Simulation summary

Compound  Space group  Functional  Remark  Formation energy [eV per atom]  lab value
V₃MoN₄  P6̄m2  SOGGA11  -  -1.02  -
Ga2Al5As4Sb3  R3m  GGA-PBEsol  -  -0.25  -
β-lutetium pyrosilicate  -  SevenNet-l3i5 (machine-learned potential)  -  -3.28  -
Y₂PdZnO₆  R3̄  HSE  -  -2.22  -
TiNbAl₂  Pmn2₁  r²SCAN-L  -  -0.36  -
In₂Ga₄Te₃SSe₂  Cm  rev-vdW-DF2  doubtful: it includes the strain energy of another functional's geometry  -0.41  -
ZrAgAu₄  F4̄3m  MACE-MPA-0 (machine-learned potential)  -  -0.12  -
ordered Si₀.₅Ge₀.₂₅Sn₀.₂₅  Pmm2  rev-vdW-DF2  -  0.11  -
Na₂ZnSnSTe₃  Cm  HSE  -  -0.66  -
Ti₂CoS₃  P6₃22  WC  not the ground state; doubtful: it includes the strain energy of another functional's geometry  -1.07  -
PrMn₂GeSi  I4mm  GGA-PBEsol  -  -0.52  -
TiVCN  P4mm  MACE-MPA-0 (machine-learned potential)  -  -1.08  -
Ca2Si  Fm-3m  r²SCAN  -  -0.55  Ca2Si (Pnma): formation enthalpy -168 kJ/mol (powder, 298 K, Knudsen effusion mass spectrometry and microbalance)
CdPd₂Cu  Fm3̄m  GGA-PBEsol  -  -0.25  -
Mn₂InB₂  Cmmm  rVV10  doubtful: it includes the strain energy of another functional's geometry  -0.10  -
TaSn₂  I4/mcm  GGA-PBEsol  -  -0.06  -